Simulation summary

| Crystal | Space group | Theory | Calculated electronic band gap [eV] | observed |
|---|---|---|---|---|
| Lu₂O₂S (lutetium oxysulfide) | P-3m1 | DFT-HSE06 | 4.2 | band gap 4.48 eV (powder, diffuse reflectance) |
| CuMg₂InSe₄ | Cm | r2SCANh | 0.9 | - |